Simulation summary

According to PET-MAD-S 1.6 (machine-learned potential), KLiPb2S3 [Cm] has an E_f of -0.97 eV atom⁻¹.
According to r2SCAN meta-GGA, Fe2NiPtGe8 [Immm] has an E_f of 0.05 eV atom⁻¹.
According to PET-MAD-S 1.6 (machine-learned potential), TaRh2Al [P4/mmm] has an E_f of -0.82 eV atom⁻¹.
According to LAK, L10 PtFe [P4/mmm] (remark: not the ground state) has an E_f of -0.33 eV atom⁻¹. When it is measured, the formation enthalpy is -45.9 kJ/mol (give or take 0.02).